According to HSE06 hybrid DFT, Ca2SeF2 (P-3m1) has a theoretical bandgap of 3.84 eV.
At the r2SCAN+D3(BJ) level, ZrPt2SSe5 (P3m1) (in the unit cell of VPt2SSe5) shows a theoretical bandgap of 0.00 eV.
According to r2SCAN meta-GGA, Sn7S2SeTe4 (R3m) has a theoretical bandgap of 0.21 eV.
According to PBEsol+D3, C10H8N2S2 (P21/c) has a theoretical bandgap of 2.91 eV.
At the rVV10 level, C36H22Br3N10 (P-1) (at 0.5 gigapascals) shows a theoretical bandgap of 0.00 eV.
According to B3PW91, hemusite (Cu6SnMoS8) (+3.6% shear deformation between [110] and [001]) has a theoretical bandgap of 2.09 eV.
According to HSE06+D3, C24H15F6O8SbS8 (P-1) has a theoretical bandgap of 0.35 eV.
According to MS0, C6H10Cl4N4Pt (P-1) (at 1.5 gigapascals) has a theoretical bandgap of 2.68 eV.
At the M05 level, SrB2O3F2 (P31m) shows a theoretical bandgap of 10.93 eV.
At the r2SCAN+D3(BJ)-ATM level, C16H14IN3S2 (P1) (at 3 gigapascals) shows a theoretical bandgap of 2.64 eV.
At the r2SCANh level, Cd3MgS3Se (Amm2) shows a theoretical bandgap of 2.29 eV.
According to HSE06 hybrid DFT, Au4B (R-3m) (-2.4% biaxial strain parallel to (0001)) has a theoretical bandgap of 0.00 eV.
At the PBEsol+DMFT level, CrCo5 (Amm2) shows a theoretical bandgap of 0.00 eV.
According to HSE06 hybrid DFT, NiSbSn (R-3m) (-1.5% biaxial strain parallel to (0001)) has a theoretical bandgap of 0.00 eV.
According to r2SCAN meta-GGA, Cs2ZnS2 (Ibam) has a theoretical bandgap of 3.17 eV.
At the r2SCAN meta-GGA level, YNiIn (P63/mmc) shows a theoretical bandgap of 0.00 eV.
According to optPBE-vdW, Ca2RuAg3O6 (C2/m) has a theoretical bandgap of 0.00 eV.
According to BLYP, MgSn3N4 (Pm-3m) has a theoretical bandgap of 0.00 eV.
Experimentally, FeSi2 (β, Cmce) has a band gap of 0.85 eV (direct, approximate). According to HSE06 hybrid DFT, FeSi2 (P4/mmm) has a theoretical bandgap of 0.00 eV.
At the vdW-DF3-opt1 level, ScZr3Co8 (R3m) shows a theoretical bandgap of 0.00 eV.
At the HSE03 level, Ti3Mo5 (P4/mmm) shows a theoretical bandgap of 0.00 eV.
According to HSE06 hybrid DFT, Cd3SbI3 (Pm-3m) has a theoretical bandgap of 0.00 eV.
At the DFT (PBEsol) level, NbCo4Al3 (I4/mmm) (+1% biaxial strain parallel to (001)) shows a theoretical bandgap of 0.00 eV.
According to DFT-LDA, WFe2Ni (P4/mmm) (+1.6% (001) biaxial strain, out-of-plane dimension fixed) has a theoretical bandgap of 0.00 eV.
At the optB86b-vdW level, C6H5NTe3 (P21/m) (at 1 gigapascals) shows a theoretical bandgap of 0.00 eV.
At the HSE06 hybrid DFT level, Ir5Ni3 (I-4m2) (-1.6% biaxial strain parallel to (001)) shows a theoretical bandgap of 0.00 eV.
According to HISS, C20H16 (P-1) (at 1.5 gigapascals) has a theoretical bandgap of 3.96 eV.
According to B3PW91, Ba3As2P (P-62m) has a theoretical bandgap of 1.44 eV.
At the v2-sregTM level, BaAgNiAl5 (C2/m) shows a theoretical bandgap of 0.00 eV.
Measurements on BaAlBO3F2 (P-62c) at ambient pressure find an optical gap of 7.52 eV (UV absorption edge). At the HSE06 hybrid DFT level, BaAlBO3F2 (P63/m) (at 12 gigapascals) shows a theoretical bandgap of 9.12 eV.
At the DFT (PBEsol) level, ordered In0.25Ga0.75P0.25Sb0.75 (Amm2) (-1.5% biaxial strain parallel to (100)) shows a theoretical bandgap of 0.00 eV.
According to HSE12s, TiAg (R-3m) has a theoretical bandgap of 0.00 eV.